[DFT-PBEsol] rhombohedral ordered In0.5Al0.5P0.5As0.5 (space group R3m, rhombohedral), under biaxial strain of +3% in the (0001) plane: atomic volume = 25.1 Å^3/atom
[PBE0] orthorhombic manganese silicon nitride (space group Pna21, orthorhombic): calculated direct band gap = 5.115 eV, largest single-site spin moment (m_max) = 4.326 Bohr magnetons
[GW (G0W0 from PBE)] monoclinic ZrSn2SiO8 (space group C2/m, monoclinic): calculated direct band gap = 3.724 eV
[vdW-DF-cx] rhombohedral MoSTe (space group R3m, rhombohedral), under biaxial strain of +2.4% in the (0001) plane: calculated band gap = 0.30 eV
[DFT-PBEsol] cubic Li2CuSb (space group F-43m, cubic): atomic volume = 15.3 Å^3/atom
[SevenNet-l3i5 (machine-learned potential)] HfMoC (space group P3m1): atomic volume = 14.3 Å^3/atom
[DFT-r2SCAN] orthorhombic ordered Ga0.25Al0.75Sb (space group Pmm2, orthorhombic): N(E) within ~0.2 eV of EF = 0.590 states/eV per atom
[DFT-PBEsol] tetragonal ordered In0.25Ga0.25Al0.5N (space group P-42m, tetragonal), ε_[001] = -1.6%, uniaxial: conduction-band effective mass = 0.21 m₀
[DFT-r2SCAN] stannous iodide, two-dimensional structure: calculated direct band gap = 2.715 eV
[DFT-PBE] monoclinic Nb6C5 (space group C2/m, monoclinic), at the lattice parameters of Mo6C5: mean NN distance = 2.127 angstrom, avg. NN distance at the Nb site (5 neighbors) = 2.175 angstrom
[HSE06@PBE] cubic Ba2ZnTeO6 (space group Fm-3m, cubic), under biaxial strain of -2% in the (001) plane: calculated band gap = 2.46 eV; vs expt.: unstrained Ba2ZnTeO6 (12-layer polytype, R-3m): band gap 3.52 eV (powder, UV-visible absorption)
[EAM (force field)] AgCuAl2 (space group P-3m1): lowest zone-centre optic mode frequency (negative when imaginary) = 109.7 cm⁻¹
[DFT-PBE] tetragonal ordered W0.75Mo0.25Ge0.75Si1.25 (space group P4mm, tetragonal), under biaxial strain of +1.2% in the (001) plane: N(E) within ~0.4 eV of EF = 0.160 states/eV per atom
[DFT-PBEsol] hcp palladium: elastic Debye temperature θD = 263.8 K; vs expt.: Pd (phase not stated, 3-layer polytype): Debye temperature 275 K (calorimetric, Debye curve fitted where Cm = half of 3R)
[DFT-PBE] In4BAsSb4 (space group R3m): atomic volume = 31.4 Å^3/atom
[DFT-r2SCAN] tetragonal thorium diantimonide (space group P4/nmm, tetragonal), under biaxial strain of +0.75% in the (110) plane (remark: without LO-TO splitting): highest optical phonon frequency at Γ = 140 cm⁻¹
[optB88-vdW] monoclinic ordered Ga0.75Al0.25N (space group Cm, monoclinic): conduction-band effective mass = 0.19 m₀
[HSE06@PBE] rhombohedral gallium monoarsenide (space group R-3m, rhombohedral): calculated direct band gap = 1.210 eV; vs expt.: GaAs (cubic, F-43m): band gap 1.42 eV (direct)
[DFT-r2SCAN] orthorhombic K2TiTeO6 (space group Amm2, orthorhombic): E_form = -2.01 eV atom⁻¹
[DFT-PBEsol] layered hexagonal AlN (space group P63/mmc), +1.5% biaxial strain in the (10-10) plane: lowest zone-centre optic mode frequency (negative when imaginary) = 175.2 cm⁻¹, orientationally averaged electronic relative permittivity εr,∞ = 4.714, directionally averaged long-wavelength refractive index = 2.171; vs expt.: unstrained AlN (P63mc): electronic permittivity 4.6; unstrained AlN (wurtzite, P63mc): refractive index 2.2 (300 K)
[MACE-MPA-0+D3(BJ) (machine-learned potential)] orthorhombic ordered Hf0.25Zr0.75O2 (space group Pmm2, orthorhombic), under biaxial strain of -1% in the (001) plane: strain energy per atom = 3.904 meV atom⁻¹, mean biaxial stress (tension positive) = -5.549 GPa
[DFT-PBE] GaAl2N3 (space group Cm), -3.6% uniaxial strain along [100]: first-shell Al bond distance (max.) = 1.907 angstrom, average lateral strain = 0.865 %
[r2SCAN+rVV10] YGa2N3 (space group P-3m1): lowest zone-centre optic mode frequency (negative when imaginary) = -112.0 cm⁻¹
[SevenNet-0 (machine-learned potential)] h-magnesium monoxide, 16 GPa (remark: without LO-TO splitting): highest optical phonon frequency at Γ = 607 cm⁻¹; vs expt.: MgO (rocksalt, Fm-3m) at ambient pressure: highest zone-centre phonon 396 cm⁻¹ (single crystal, 300 K, infrared spectroscopic ellipsometry)
[PBE+D3(BJ)] trigonal Zr3S2Se4 (space group P-3m1, trigonal): E_form = -1.45 eV atom⁻¹
[DFT-PBE] tetragonal CoCuAl2 (space group P4/mmm, tetragonal): N(E) within ~0.2 eV of EF = 0.484 states/eV per atom, mean magnitude of the group velocity on the Fermi surface = 4.358 10⁵ m/s
[DFT-PBEsol] La2ScYO6 (space group P21/c): K0 = 156 GPa
[MACE-MPA-0 (machine-learned potential)] orthorhombic Ba2SrTi3O9 (space group Amm2, orthorhombic) (remark: without LO-TO splitting): highest optical phonon frequency at Γ = 791 cm⁻¹
[rSCAN] orthorhombic TaNbV (space group Imma, orthorhombic) (remark: doubtful: it includes the strain energy of another functional's geometry): E_form = 0.04 eV atom⁻¹
[DFT-PBE] orthorhombic ordered Sn0.75Si0.25O2 (space group Pmmm, orthorhombic), under biaxial strain of +2% in the (010) plane, other dimensions fixed: calculated direct band gap = 0.396 eV
[PW91] ScGaAl2N4 (space group Pm), +5.4% shear strain between [001] and [010]: conduction-band effective mass = 0.31 m₀
[DFT-PBE] monoclinic GeC2O6 (space group C2, monoclinic): E_form = -1.07 eV atom⁻¹